Calculated properties

With DFT-PBEsol, we obtain for PbMg2S3 [P-3m1, trigonal] (-1% isotropic strain within the (0001) plane) a volume of 19.8 Å³ per atom. With BLYP, we obtain for Sn3HfS8 [R-3m, rhombohedral] a formation energy of -0.60 eV per atom. With DFT-PBEsol, we obtain for Sn3GeO8 [R-3, rhombohedral] a volume of 10.5 Å³ per atom. Experimentally, CoPt (P4/mmm) has an ordered moment of 1.7 μB (for Co, on a powder). With DFT (LDA), we obtain for CoPt [Pmma] (remark: not the ground state) a density of states within about 0.4 eV of the Fermi level of 1.612 states/eV per atom and a largest spin moment on one atom of 1.771 μB. In experiments on CuInTe2 (I-42d), the volume is 29.33 Å³/atom (diffraction). With DFT-PBEsol, we obtain for CuInTe2 [R3m] a volume of 29.5 Å³ per atom. Calculations on AlIn3N3Sb [P3m1, trigonal] with PET-OMat-S (machine-learned potential) yield an elastic constant C44 of 27.68 GPa, a Poisson's ratio (Hill average) of 0.345, a longitudinal speed of sound in a polycrystal of 4.494 km/s, a transverse speed of sound in a polycrystal of 2.187 km/s and an elastic Debye temperature of 274.8 K. With B1WC, we obtain for Ag2LiRbTe2 [P-3m1, trigonal] a calculated band gap of 1.53 eV. With PET-OMat-S (machine-learned potential), we obtain for Ni2BaSbAs [I4mm, tetragonal] a lowest optical phonon at the zone centre (negative if imaginary) of -52.89 cm⁻¹. With DFT-HSE06, we obtain for V2TaC2 [R-3m, rhombohedral] (remark: without LO-TO splitting) a highest zone-center phonon of 675 cm⁻¹. Calculations on MgCd4Te5 [Imm2, orthorhombic] with DFT-r2SCAN yield a hole mass (harmonic mean over directions) of 0.302 m_e. With r2SCAN+rVV10, we obtain for Sn2MoS3Te3 [P3m1] a volume of 25.6 Å³ per atom. With DFT-r2SCAN, we obtain for InNaCs2H6 [Fm-3m, cubic] a lattice constant a of 8.855 Å, a density of 3.920 g/cm³ and a mean distance to the nearest neighbour of 2.256 Å. Calculations on Al8P3As4Sb [Pm] with DFT-PBEsol yield a volume of 22.6 Å³ per atom. In experiments on Si3N4 (P31c), a = 7.818, c = 5.591 Å (α, single crystal, X-ray diffraction) and the density is 3.18 g/cm³ (α hexagonal, theoretical density). With DFT-r2SCAN, we obtain for α-Si3N4 a lattice constant a of 7.752 Å, a lattice constant c of 5.619 Å, a density of 3.186 g/cm³, a mean distance to the nearest neighbour of 1.727 Å and a mean distance from Si to its 4 nearest neighbours of 1.735 Å. Calculations on Ga2Tl2S3Te [P3m1, trigonal] with MACE-MPA-0+D3(BJ) (machine-learned potential) yield a volume of 27.2 Å³ per atom. Calculations on Cu2ZnSiS4 [Pc] (+1.5% biaxial strain in the (001) plane, other dimensions held) with DFT-r2SCAN yield an energy relative to the unstrained cell of 5.049 meV/atom and a mean in-plane stress, positive in tension of 2.909 GPa. With CAM-B3LYP, we obtain for Mg2STe [P3m1, trigonal] (+1.5% isotropic strain within the (0001) plane) a volume of 28.3 Å³ per atom. With PET-OMAD-S (machine-learned potential), we obtain for Be2LiNaAs2 [P-3m1, trigonal] a lowest optical phonon at the zone centre (negative if imaginary) of 80.34 cm⁻¹, a mean lattice thermal conductivity at 300 K of 5.378 W/(m K), a lattice thermal conductivity across the c axis at 300 K of 7.407 W/(m K), a lattice thermal conductivity along the c axis at 300 K of 1.321 W/(m K) and a mean lattice thermal conductivity at 300 K with a single isotope of each element of 5.384 W/(m K). With SevenNet-0 (machine-learned potential), we obtain for CrV3Zr4Ge4 [C2/m, monoclinic] a formation energy of -0.64 eV per atom. Calculations on BiSbSeTe2 [P2/m, monoclinic] (-1.5% strain applied along the [010] axis) with rVV10 yield a volume of 33.0 Å³ per atom. With LAK, we obtain for Ni3Y2P4 [P-4m2, tetragonal] a density of states within about 0.2 eV of the Fermi level of 0.301 states/eV per atom. Calculations on Cu2HgSnS2Se2 [Fmm2] with PET-OMAD-S (machine-learned potential) yield a formation energy of -0.29 eV per atom. Calculations on Li2H4O2BrI [Pmm2, orthorhombic] with DFT-HSE06 yield a calculated band gap of 4.94 eV. With BLYP, we obtain for Cd3ZnS3Te [R3m] (remark: without LO-TO splitting) a highest zone-center phonon of 246 cm⁻¹. Calculations on Ag3PtSc4 [P4/mmm, tetragonal] with DFT (LDA) yield a density of states within about 0.2 eV of the Fermi level of 0.826 states/eV per atom. Calculations on antiperovskite Sr3SnO [Pm-3m] (+1.6% uniaxial strain along [001], other dimensions held) with DFT-r2SCAN (remark: without LO-TO splitting) yield a highest zone-center phonon of 251 cm⁻¹. Calculations on MgGeP2O8 [C2/m, monoclinic] with DFT-PBEsol yield a formation energy of -2.30 eV per atom. Calculations on V5Au [Cmmm] with DFT-PBEsol yield a bulk modulus of 203 GPa. With MACE-MPA-0 (machine-learned potential), we obtain for Zn3HgSTe3 [P3m1, trigonal] a formation energy of -0.42 eV per atom. With rVV10+SOC, we obtain for CdSnSe2 [P-4m2, tetragonal] a volume of 33.9 Å³ per atom. With r2SCAN+rVV10, we obtain for WVS2Te2 [P-6m2, hexagonal] a lowest optical phonon at the zone centre (negative if imaginary) of 32.56 cm⁻¹. With PET-MAD-S 1.6 (machine-learned potential), we obtain for YTiRuAg [P4mm] an elastic constant C44 of 37.91 GPa, a Poisson's ratio (Hill average) of 0.299, a longitudinal speed of sound in a polycrystal of 4.566 km/s, a transverse speed of sound in a polycrystal of 2.446 km/s and an elastic Debye temperature of 306.1 K.